{"compound": "BaZn2Ga2", "space_group": "P4/nmm, No. 129", "system": "(100) facet, 9.0 Å thin film", "method": "GGA-PBE", "surface energy γ [J m-2]": 0.72}
{"compound": "SnGeSi14", "space_group": "Cm, No. 8", "method": "GGA-PBEsol", "E_f [eV per atom]": 0.05}
{"compound": "ZnSiO3", "space_group": "C2/m", "system": "(100) surface, 5.9 Å film", "method": "DFT-LDA", "electron affinity χ [eV]": 4.39}
{"compound": "Sr4Bi3", "space_group": "I-43d", "method": "DFT-LDA", "unit-cell parameter a [Å]": 9.908, "observed": "a = 10.101 Å (single crystal, single-crystal X-ray diffraction)"}
{"compound": "ScIn2N3", "space_group": "Immm", "method": "r²SCAN", "mean separation ⟨d⟩ between indium and its 6 closest neighbors [Å]": 2.320}
{"compound": "GeIn2Te4", "space_group": "R-3m, No. 166", "method": "r2SCAN+rVV10", "E_f [eV per atom]": -0.27}
{"compound": "WSeS", "system": "2D sheet", "method": "GGA-PBE", "highest Γ-point phonon frequency of the simulation cell [cm^-1]": 402.8}
{"compound": "TiW2CN2", "space_group": "P-6m2, No. 187", "system": "(11-20) facet, 5.7 Å thin film", "method": "r²SCAN", "surface energy γ [J m-2]": 3.49}